Simulation summary

compound	symmetry	system	theory	calculated band gap [eV]	observed
hafnium zirconium titanium silicide (HfZrTi2Si8)	#38	-	r2SCAN+SOC	0.00	-
InSb3Se2Te4	-	2D slab, on the lattice of BiSb3Se2Te4	HSE06	0.91	-
β-iron monoboride	-	+2% biaxial strain in the (001) plane	RPBE	0.00	unstrained FeB (Pnma): band gap = 0 eV (a metal, no gap)
InAlP2	P-6m2	-	optB88-vdW	0.00	In0.5Al0.5P (zincblende random alloy, F-43m): smallest direct gap = 2.6 eV (film, low-temperature optical absorption)
Sc2InN3	P-3m1	-	PW91	1.04	-
Ge2HfTiO6	Amm2	-	HSE06	3.56	-
intermetallic TiMo6	#69	-2.4% biaxial strain in the (010) plane	GGA-PBEsol	0.00	-
wurtzite GaN	P63mc	-	PBE0@PBE	3.85	band gap = 3.39 eV (2H, direct)
tantalum tin sulfide (TaSnS4)	#187	-	SCAN	0.00	-
ScSb3Te6	#160	-	PBE+D3(BJ)	0.28	-
Sn2SSe3	-	2D slab	HSEsol	1.46	-
tungsten molybdenum oxide (WMoO6)	#99	+1% biaxial strain in the (001) plane	HSE06@PBE	1.79	-
Ba2SnTiO6	P4/mmm	-	HSE06	3.05	-
LiGeTaO5	#15	+2.4% uniaxial strain along [010], other dimensions held	HSE06@PBE	5.73	-
GeWO5	#107	at 6 GPa	GGA-PBE	1.88	-
ScAlO3	R3c	at 2 GPa	B3LYP	6.90	-
SnSiGe2	#160	-	vdW-DF2	0.00	-
SnCdTe2	P4/mmm	-	PBEsol+D3(BJ)	0.00	-
Sn2PI	Pmc21	-0.75% biaxial strain in the (100) plane	rev-vdW-DF2	0.00	-
lutetium zirconium sulfide (Lu3ZrS4)	#221	-	GGA-PBEsol	0.00	-
scandium monoselenide (ScSe)	#164	+1% biaxial strain in the (0001) plane	LDA	0.00	-
NaCdBO3	#15	-	LAK	2.82	-
niobium vanadium oxide (NbVO5)	#31	-	PBE0	4.08	-
monoclinic zirconium oxide	-	+2% uniaxial strain along [010], other dimensions held	r²SCAN	4.10	unstrained ZrO2 (monoclinic, P21/c): band gap = 5.83 eV (direct)
fluorite-type CoSi2	Fm-3m	at 3 GPa	SCAN	0.00	-
Sc3BN4	#6	at 9 GPa	optB86b-vdW	0.78	-
CuAl2O2S2	#74	+1.5% uniaxial strain along [010], other dimensions held	GGA-PBEsol	0.00	-
Hf3ZrO8	P-4m2	-	PBE0@PBE	7.02	-
rubidium copper scandium nitride (RbCuScN2)	#115	+3% uniaxial strain along [100]	LDA	0.00	-
magnesium tin nitride (MgSnN2)	#156	-	HSE06	0.74	MgSnN2 (alloy, Fm-3m): band gap = 2.3 eV
monoclinic hafnium dioxide	-	-	LDA	3.85	band gap = 5.8 eV (monoclinic)
Ga3PAs2	#119	-	HSE06	1.49	-